DFT results

Compound	Symmetry	System	experiment	Theory	Remark	Result
CoPtPdNi	Pm, monoclinic	under biaxial strain of -0.5% in the (001) plane	-	DFT (PBE)	-	D(E) averaged from about 0.2 eV below to about 0.2 eV above EF 1.216 states/eV per atom; near-EF spin polarization -66.84 %; max. atomic spin moment ms 1.904 μB
Cr₃PtSeTe₃	P3m1, trigonal	-	-	revTPSS	-	D(E) averaged from about 0.2 eV below to about 0.2 eV above EF 0.527 states/eV per atom; near-EF spin polarization 49.56 %; max. atomic spin moment ms 3.440 μB
MnFeCo₃Pd₃	Pmmm, orthorhombic	under +4.5% shear between [100] and [001]	-	PW91	-	D(E) averaged from about 0.2 eV below to about 0.2 eV above EF 1.129 states/eV per atom; near-EF spin polarization -16.76 %; max. atomic spin moment ms 2.997 μB
CoPd	P-6m2	-	CoPd (alloy, Fm-3m): ordered moment = 2 μB (for Co, neutron diffuse scattering)	PW91	-	D(E) averaged from about 0.2 eV below to about 0.2 eV above EF 1.059 states/eV per atom; average electron speed at the Fermi level 3.263 10⁵ m/s; near-EF spin polarization -74.48 %; max. atomic spin moment ms 1.962 μB
RuNiGe₄	R3̄m, rhombohedral	under biaxial strain of +3% in the (112̄0) plane	-	DFT (PBE)	-	D(E) averaged from about 0.2 eV below to about 0.2 eV above EF 0.496 states/eV per atom; energy difference ΔE with respect to the unstrained lattice 9.831 meV/atom; mean in-plane stress (negative in compression) 2.906 GPa
NbN	Fm3̄m, cubic	-	-	DFT-LDA	doubtful	D(E) averaged from about 0.2 eV below to about 0.2 eV above EF 0.426 states/eV per atom
antiperovskite Cu₃PdN	-	+3% biaxial strain parallel to (110), zero out-of-plane strain	-	rSCAN	-	D(E) averaged from about 0.2 eV below to about 0.2 eV above EF 0.102 states/eV per atom
rutile NbO₂	P4₂/mnm, tetragonal	-	-	DFT-LDA	-	D(E) averaged from about 0.2 eV below to about 0.2 eV above EF 0.520 states/eV per atom
TiWRu2	P4/mmm	-	-	DFT (PBEsol)	-	D(E) averaged from about 0.2 eV below to about 0.2 eV above EF 0.688 states/eV per atom; average electron speed at the Fermi level 4.745 10⁵ m/s
PbGe2Si7	R3m	-	-	GFN1-xTB (tight binding)	-	D(E) averaged from about 0.2 eV below to about 0.2 eV above EF 0.183 states/eV per atom; arithmetic mean of the Voigt and Reuss shear moduli 28.42 GPa; E_Hill 74.67 GPa; elastic tensor component C11 105.2 GPa; elastic tensor component C12 46.86 GPa; elastic tensor component C13 43.49 GPa
BiAlPAs	P3m1, trigonal	-	-	AM05	-	D(E) averaged from about 0.2 eV below to about 0.2 eV above EF 0.132 states/eV per atom
body-centered cubic Li	-	-	plasma energy = 6.4 eV (by fitting optical data)	LAK	-	D(E) averaged from about 0.2 eV below to about 0.2 eV above EF 0.416 states/eV per atom; average electron speed at the Fermi level 9.668 10⁵ m/s; Drude ħω_p (rms average over x, y and z) 7.180 eV; direction-averaged ρλ 9.445 10⁻¹⁶ Ω m²
W5Mo	Cmmm	-3% uniaxial strain along [100], other dimensions held	-	DFT (PBE)	doubtful: the k-mesh, or the interpolation on it, may be too coarse	D(E) averaged from about 0.2 eV below to about 0.2 eV above EF 0.510 states/eV per atom
Ag₄AsH	R3̄m, rhombohedral	-	-	DFT-LDA	-	D(E) averaged from about 0.2 eV below to about 0.2 eV above EF 0.352 states/eV per atom
FeAlNAs	P3m1, trigonal	-	-	SCAN	not the ground state	D(E) averaged from about 0.2 eV below to about 0.2 eV above EF 0.506 states/eV per atom; average electron speed at the Fermi level 3.336 10⁵ m/s; near-EF spin polarization -67.55 %; max. atomic spin moment ms 3.802 μB
SnSTe	P3̄m1, trigonal	-	-	DFT (PBE)	-	D(E) averaged from about 0.2 eV below to about 0.2 eV above EF 0.408 states/eV per atom
1T-TiTe₂	-	keeping the HfTe₂ lattice	-	optB88-vdW	-	D(E) averaged from about 0.2 eV below to about 0.2 eV above EF 0.445 states/eV per atom; average electron speed at the Fermi level 2.894 10⁵ m/s
NbP	P6₃/mmc, hexagonal	initially wurtzite	-	DFT (PBE)	doubtful	D(E) averaged from about 0.2 eV below to about 0.2 eV above EF 0.522 states/eV per atom; average electron speed at the Fermi level 4.204 10⁵ m/s
ordered W₀.₅Mo₀.₅Co₃	P6̄m2, hexagonal	+3% [112̄0] uniaxial strain	-	r2SCAN+rVV10	-	D(E) averaged from about 0.2 eV below to about 0.2 eV above EF 0.695 states/eV per atom; near-EF spin polarization 25.46 %; max. atomic spin moment ms 0.913 μB
ordered GaP₀.₂₅Sb₀.₇₅	P4̄3m, cubic	-	-	LDA+SOC	doubtful	D(E) averaged from about 0.2 eV below to about 0.2 eV above EF 0.028 states/eV per atom
rock-salt CrN	Fm3̄m, cubic	-	-	DFT (PBEsol)	not the ground state; doubtful	D(E) averaged from about 0.2 eV below to about 0.2 eV above EF 1.119 states/eV per atom; near-EF spin polarization 51.71 %
InCuSn2	P-6m2	on the lattice of AuCuSn2	-	DFT (PBE)	-	D(E) averaged from about 0.2 eV below to about 0.2 eV above EF 0.386 states/eV per atom
ordered WTiSi₁.₅Ge₀.₅	Pmm2, orthorhombic	under biaxial strain of +2% in the (010) plane	-	DFT (PBE)	-	D(E) averaged from about 0.2 eV below to about 0.2 eV above EF 0.440 states/eV per atom
Ta₂WCN₂	P3m1, trigonal	-	-	MS2	-	D(E) averaged from about 0.2 eV below to about 0.2 eV above EF 0.094 states/eV per atom